First-principles data

- monoclinic BiLuLi<sub>2</sub>Te<sub>4</sub> in P2/m: HISS+SOC atomic volume 28.7 Å³ per atom
- tetragonal Rh<sub>2</sub>Pt in I4/mmm: SCAN atomic volume 13.9 Å³ per atom
- MgSbO2F in P21/m, +1% uniaxial strain along [001]: r2SCAN+rVV10 atomic volume 13.1 Å³ per atom
- LaGaIn2O6 in R-3: DFT (r2SCAN) atomic volume 14.4 Å³ per atom
- monoclinic AlLi<sub>5</sub>O<sub>4</sub> in P2/m: hybrid DFT (HSE06) atomic volume 7.7 Å³ per atom [measured: AlLi5O4 (Pmmn): volume = 9.35 Å³/atom (diffraction)]
- orthorhombic Ag<sub>4</sub>PdCu in Pmmm: hybrid DFT (HSE06) atomic volume 16.3 Å³ per atom
- tetragonal Zr<sub>3</sub>SiO<sub>8</sub> in I-42m: rigid-ion Morse (force field) atomic volume 10.9 Å³ per atom
- trigonal Cd<sub>4</sub>S<sub>3</sub>Se in P3m1: PET-MAD-S 1.6 (machine-learned potential) atomic volume 26.2 Å³ per atom
- monoclinic Al<sub>2</sub>Au<sub>2</sub>VNb in C2/m: DFT-PBEsol atomic volume 15.8 Å³ per atom
- rhombohedral GaIn<sub>3</sub>AsSb<sub>3</sub> in R3m: DFT (LDA) atomic volume 30.7 Å³ per atom
- tetragonal Ru<sub>3</sub>Nb<sub>2</sub>Y in P4/mmm: OFR2 atomic volume 16.9 Å³ per atom
- tetragonal Si<sub>2</sub>CGe in I-42d, (001)-plane biaxial strain: -2.25%: DFT (LDA) atomic volume 14.2 Å³ per atom
- trigonal Ag<sub>2</sub>Rh<sub>3</sub>Sb in P-3m1, (0001)-plane biaxial strain: -1.2%: PET-OMAD-S (machine-learned potential) atomic volume 15.2 Å³ per atom
- trigonal CuAuCo in P3m1, (11-20)-plane biaxial strain: +2%: DFT (r2SCAN) atomic volume 14.1 Å³ per atom
- tetragonal PdMoNb<sub>2</sub> in P4/mmm: revTPSS atomic volume 16.4 Å³ per atom
- tetragonal Cu<sub>2</sub>Pd in I4/mmm: CHGNet 0.3.0 (machine-learned potential) atomic volume 13.1 Å³ per atom